First-principles data

With sX-LDA, we obtain for Ce2CaO4 (space group Fd-3m) a largest on-site spin moment of 0.971 μ_B.
Calculations on RuCs2Cl5Br (space group I4mm) (+0.75% strain applied along the [100] axis) with HSE06 yield a largest on-site spin moment of 1.656 μ_B.
With HISS, we obtain for Fe2Ba2O5 (space group P4/mmm) (remark: not the ground state) a largest on-site spin moment of 4.132 μ_B. In the lab, BaFeO2.5 (monoclinic vacancy-ordered perovskite, P21/c) shows an ordered moment of 3.8 μB (for Fe, 300 K, neutron powder diffraction).
With optB86b-vdW, we obtain for MnBr2 (space group C2/m) a largest on-site spin moment of 4.379 μ_B. Experiment gives MnBr2 (trigonal, P-3m1) an ordered moment of 5 μB (for Mn, 1.35 K).
With r2SCAN, we obtain for CoIr9Ru2 (space group P4/mmm) (+2.4% (001) biaxial strain) (remark: doubtful) a largest on-site spin moment of 2.168 μ_B.
Calculations on TiMoZrHfO8 (space group P222) (+0.8% strain applied along the [010] axis) with HSE06 yield a largest on-site spin moment of 1.227 μ_B, a strain energy of 0.616 meV per atom and a stress along the uniaxial loading direction (positive for tension) of 2.363 GPa.
With HSE06, we obtain for HfVS4 (space group I-4) (alternating spin-up and spin-down (001) planes) a largest on-site spin moment of 1.020 μ_B.
Calculations on VMnInF6 (space group P312) (-2.4% strain applied along the [11-20] axis) with PBEsol yield a largest on-site spin moment of 4.117 μ_B, a strain energy of 0.232 meV per atom and a stress along the uniaxial loading direction (positive for tension) of -0.661 GPa.
Calculations on BaVO3 (space group Pm-3m) (+3% uniaxial strain along [111], other dimensions held) with LAK (remark: doubtful) yield a largest on-site spin moment of 1.081 μ_B.
With r2SCAN, we obtain for ZrRu5VN7 (space group R3m) (remark: doubtful) a largest on-site spin moment of 1.198 μ_B.
Calculations on TaFeNi2O6 (space group R3) with PBEsol+SOC yield a largest on-site spin moment of 3.845 μ_B and a largest single-atom μ_orb (magnitude) of 0.147 μ_B.
With mBJ, we obtain for MnCdTe2 (space group Cm) (+2% (001) biaxial strain) a largest on-site spin moment of 4.227 μ_B.
With B1WC, we obtain for CdVF6 (space group Fm-3m) (spins ferromagnetic) a largest on-site spin moment of 0.971 μ_B.
Calculations on RuAg2Br6 (space group R-3) with LDA yield a largest on-site spin moment of 0.520 μ_B.
With r2SCAN, we obtain for VNaCs2ClF5 (space group I4mm) (ferromagnetic) a largest on-site spin moment of 1.853 μ_B.
Calculations on Fe2CuAuO4 (space group P-6m2) with LDA+U yield a largest on-site spin moment of 4.107 μ_B.
With HSE06, we obtain for Cu2FeAlO4 (space group P312) a largest on-site spin moment of 4.207 μ_B.
Calculations on MnNaKH6 (space group I-4m2) with DSH yield a largest on-site spin moment of 3.718 μ_B.
With PBEsol+U, we obtain for Ca3HfMn2O9 (space group P-3m1) (on the lattice of Sr3HfMn2O9) a largest on-site spin moment of 2.920 μ_B.
With r2SCAN, we obtain for Pd3FeB4 (space group Pmm2) (↑↑↓) a largest on-site spin moment of 2.232 μ_B.
Calculations on Cu2EuBaSe2F2 (space group P4mm) (+2% (001) biaxial strain) with mBEEF yield a largest on-site spin moment of 6.746 μ_B.
With WC, we obtain for AlPdCr4S8 (space group F-43m) (↑↑↓↓ spin order) a largest on-site spin moment of 2.506 μ_B and an energy relative to the ferromagnetically initialized state of 32.70 meV per Cr atom.
Calculations on Au3FeF7 (space group Cmmm) with HSE06 yield a largest on-site spin moment of 4.365 μ_B.
Calculations on NiO (space group I4/mmm) (moments aligned in the same direction) with r2SCAN+rVV10 yield a largest on-site spin moment of 1.693 μ_B. In experiments on NiO (Fm-3m), the ordered moment is 1.77 μB (for Ni).
Calculations on HoCsSe2 (space group R-3m) with AM05+U (remark: doubtful: the run may have ended in a false, metastable or unconverged electronic or spin state) yield a largest on-site spin moment of 3.647 μ_B.
With PBEsol, we obtain for Ba2IrInO6 (space group C2/m) a largest on-site spin moment of 1.056 μ_B.
With WC, we obtain for Cu2Cr3SbSe8 (space group R-3m) (spins 120° order) a largest on-site spin moment of 2.561 μ_B and an energy relative to the ferromagnetically initialized state of 56.98 meV per Cr atom.
With HSE06, we obtain for RhFeBi2O8 (space group Cmmm) a largest on-site spin moment of 4.222 μ_B.
Calculations on FeSbO4 (space group I4_1md) with optB88-vdW yield a largest on-site spin moment of 3.830 μ_B.
With HSE06, we obtain for CuUKS3 (space group Cmcm) (+0.5% strain applied along the [001] axis) a largest on-site spin moment of 1.874 μ_B.
With M11, we obtain for C6H8Cl6Cu2N4 (space group P-1) (-2.4% equibiaxial strain in (001), other strain components zero) (remark: not the ground state) a largest on-site spin moment of 0.738 μ_B.
With r2SCAN0, we obtain for C16Co2F24Se8 (space group P-1) a largest on-site spin moment of 1.831 μ_B.